DFT results

| formula | symmetry | case | functional | result | expt. |
|---|---|---|---|---|---|
| MgHg2Zn2S5 | C2221 | - | DFT-HSE06 | theoretical smallest direct gap 1.770 eV | - |
| TaInFe2O6 | R3 | - | DFT-PBEsol | magnetic moment 0.01 μB per atom | - |
| V2PtGe4 | R-3m | using the PtNi2Ge4 cell parameters | HISS | near-Fermi-level density of states (DOS, window half-width ≈ 0.2 eV) 0.208 states/eV per atom; spin polarization around the Fermi energy 41.62 %; largest atomic spin magnetic moment 2.099 μB | - |
| MnSi | Pm-3m | - | DFT (LDA) | elastic constant C44 142.2 GPa; Poisson's ratio νH in the Hill approximation 0.295; aggregate compressional wave velocity VP 7.886 km s⁻¹; shear sound speed (polycrystalline) 4.255 km s⁻¹; Debye temperature from elastic constants 647.7 K | MnSi (P213): Debye temperature 660 K (single crystal, from elastic constants, from measured low-temperature elastic constants) |
| Ru2ScBa3O9 | P-3m1 | - | DFT-HSE06 | theoretical energy gap 0.00 eV | - |
| GaInBa2O5 | Cm | +1% biaxial strain parallel to (001), zero out-of-plane strain | SG4 | hole effective mass mh* harmonically averaged over directions 3.975 m₀; energy difference ΔE with respect to the unstrained lattice 1.864 meV per atom; average in-plane normal stress (+ tensile, − compressive) 2.170 GPa | - |
| Nb2Co2GeSi | Pmc21 | - | DFT-r2SCAN | volume per atom 13.5 Å³/atom | - |
| LuB2C2 | P4/mbm | - | PET-MAD-S 1.6 (machine-learned potential) | volume per atom 9.8 Å³/atom | volume 9.76 Å³/atom (diffraction) |